Computed values

DFT (PBEsol) predicts that a Fe2Ir3Zn(110) slab in P4/mmm, No. 123 (7.6 Å thick film) has a surface energy per unit area of 2.8 J/m2.
r2SCAN meta-GGA predicts that a Li2MgIn(110) slab in Fm-3m, No. 225 (14.1 Å thick film) has an average DOS within approximately ±0.2 eV of the Fermi level of 0.381 states/eV per atom.
DFT (PBEsol) predicts that Ca3CdO2S2 in Pmm2, No. 25 has an electron effective mass of 0.28 m_e.
TASK gives BaPtS6 in P-1, No. 2 a calculated largest energy gap near the Fermi level of 2.059 eV and a calculated E_gap (HOMO-LUMO) of 2.059 eV.
DFT (PBEsol) predicts that Nb3Se12I in P4/mnc, No. 128 has a lattice parameter a of 9.402 angstrom, a lattice constant c of 19.03 angstrom, a ρ of 5.343 g/cm³, a nearest-neighbor distance averaged over all atoms of 2.480 angstrom and a mean separation ⟨d⟩ between niobium and its 8 closest neighbors of 2.650 angstrom. As measured, it has a = 9.489, c = 19.13 Å (diffraction).
DFT (PBEsol) gives a neutral copper vacancy (VCu) (6-fold site) in Y3Cu9Al2 in C2/m, No. 12 (28 atoms per supercell, pure elements as reference) a ΔEf of 0.9 eV.
r2SCAN meta-GGA gives In6AlGa3P10 in C2, No. 5 an electron effective mass of 0.12 m_e.
EAM (force field) gives Mg2CuAl in P63/mmc, No. 194 an elastic tensor component C44 of 22.08 GPa, a Poisson's ratio (Hill) of 0.403, a polycrystalline longitudinal elastic wave velocity vl of 5.065 km s⁻¹, an isotropic aggregate VS of 2.038 km s⁻¹ and an elastic-constant Debye temperature TD of 256.4 K.
SevenNet-0 (machine-learned potential) gives Ba3Mg2Cd2Au4 in Imm2, No. 44 an isotropic aggregate VS of 1.221 km s⁻¹ and an elastic-constant Debye temperature TD of 134.3 K.
PET-MAD-S 1.6 (machine-learned potential) predicts that Li2RaSnSe4 in I-42m (remark: without LO-TO splitting) has a maximum zone-center phonon frequency (no LO-TO splitting) of 261 cm^-1.
DFT (PBEsol) predicts that NbCoNi3Ag in R3m, No. 160 has a formation energy of -0.1 eV atom⁻¹.
OFR2 predicts that a neutral zirconium vacancy (VZr) (site 3 of 3) in HfZr3P4 in P3m1, No. 156 (32 atoms per supercell, pure elements as reference) (remark: doubtful: it includes the strain energy of another functional's geometry) has a ΔEf of 4.0 eV.
HSE06 hybrid DFT predicts that an InGaAlAs3(11-20) slab in P3m1, No. 156 (4.1 Å thick film) has a nearest-neighbor distance averaged over all atoms of 2.430 angstrom, a slab thickness d between the centres of the outermost atoms of 2.838 angstrom and a shortest interatomic distance of 2.389 angstrom.
r2SCAN meta-GGA predicts that Al10As3P5Sb2 in Pm, No. 6 (remark: doubtful: it includes the strain energy of another functional's geometry) has a formation energy of -0.3 eV atom⁻¹.
HSE06 hybrid DFT predicts that a CaSc2Pd2(100) slab in P4/mbm, No. 127 (3.9 Å thick film) has a WF of 3.3 eV.
r²SCAN+D3(BJ) gives a copper dopant on a zinc site (CuZn) in wurtz-kesterite Ag2ZnSiS4 (1 out of 4) (remark: doubtful: it includes the strain energy of another functional's geometry) a ΔE_sub of 1.7 eV.
r²SCAN+D4 predicts that a Ba5Sr2(11-20) slab in R-3m, No. 166 (10.2 Å thick film) has a WF of 2.4 eV.
SOGGA gives LaAg2Sn in P63/mmc, No. 194 an average DOS within approximately ±0.2 eV of the Fermi level of 0.721 states/eV per atom.
r2SCAN meta-GGA gives W substituting for Ta in Ta2Pd3 in I4/mmm (1 in 10) a ΔE_sub of 0.7 eV.
DFT-LDA predicts that AuGa5Te8 in C2 has a calculated E_gap (HOMO-LUMO) of 0.018 eV.
r2SCAN meta-GGA gives double perovskite Ba2LiOsO6 an average DOS within approximately ±0.4 eV of the Fermi level of 0.546 states/eV per atom.
DFT (PBEsol) gives a nickel dopant on an aluminum site (NiAl) in Ag9Al2Sn in P4/mmm, No. 123 (1 out of 4) a ΔE_sub of 1.1 eV.
mBEEF gives Cd substituting for Sn in Zr3Nb2Sn3 in P63/mcm (1 in 12) an average DOS within approximately ±0.4 eV of the Fermi level of 0.623 states/eV per atom.
r²SCAN+SOC predicts that neutral antisite zirconium on the silicon sublattice (ZrSi) (14-fold site) in ZrTiGeSi3 in C2221, No. 20 (36 atoms per supercell, pure elements as reference) (remark: doubtful: it includes the strain energy of another functional's geometry) has a ΔEf of 0.9 eV.